First-principles data

When Cs5RbMn2O5 (Cm) is calculated with DFT-r2SCAN, the net magnetic moment μ is 0.00 Bohr magnetons per atom.
When InAlO3 (P63/mmc) (under an applied pressure of 3 GPa) is calculated with DFT-PBE, the electron effective mass m* is 0.28 m_0.
When NaAuTe (P63/mmc) (uniaxial strain ∥ [0001]: +0.5%) is calculated with MACE-MPA-0 (machine-learned potential), the average volume per atom is 28.2 Å3/atom. In the lab, unstrained NaAuTe (P63/mmc) shows a volume of 25.54 Å³/atom (diffraction).
We ran DFT (LDA) on CdO (F-43m) and found that its K0 is 114 GPa. In the lab, CdO (Fm-3m) shows a bulk modulus of 140 GPa.
When Na4AsBr (I4/mmm) ((001) plane strained biaxially by -2%) is calculated with DFT-PBE, the average volume per atom is 28.0 Å3/atom.
We ran DFT-PBEsol on ordered Cd0.5Zn0.5O (R3m) ((0001) plane strained biaxially by +2%) and found that its average volume per atom is 14.0 Å3/atom.
When half-Heusler HfPdSn is calculated with PET-MAD-S 1.6 (machine-learned potential), the K0 is 124 GPa.
When rock-salt ZrC (Fm-3m) is calculated with DFT (LDA), the average volume per atom is 12.5 Å3/atom. Measurements on it find a volume of 12.98 Å³/atom (298 K, diffraction).
We ran DFT-r2SCAN on Ce3ZrO8 (C2/m) (at 5 GPa) and found that its average volume per atom is 12.5 Å3/atom.
When Ba2YNbO6 (Fm-3m) (fixed Ba2ScNbO6 cell) is calculated with HSEsol, the calculated minimum direct band gap is 4.516 eV. In the lab, unstrained Ba2YNbO6 (Fm-3m) shows a band gap of 3.8 eV (powder, diffuse reflectance).
When a sheet of PtPdS4 (+1.5% biaxial strain in its plane) is calculated with rev-vdW-DF2, the reciprocal of the direction-averaged inverse hole effective mass is 1.056 m_0, the strain energy per atom is 4.838 meV/atom and the mean in-plane 2D stress (positive = tensile) is 1.438 N/m.
We ran HSEsol on KAuBrI (R3m) (under an applied pressure of 1.5 GPa) and found that its calculated band gap Eg is 1.13 eV.